DFT results

* AlSb: MACE-MPA-0+D3(BJ) (machine-learned potential) volume 28.9 Å³ per atom [measured: volume = 28.86 Å³/atom (diffraction)]
* spinel ZnNi2O4: GGA-PBEsol volume 9.7 Å³ per atom
* Sb2Se2Te in R3m, rhombohedral: SevenNet-0+D3(BJ) (machine-learned potential) volume 28.2 Å³ per atom [measured: volume = 28.79 Å³/atom (diffraction)]
* SrLaI4 in C2/c, monoclinic: GGA-PBE volume 40.3 Å³ per atom [measured: volume = 38.87 Å³/atom (diffraction)]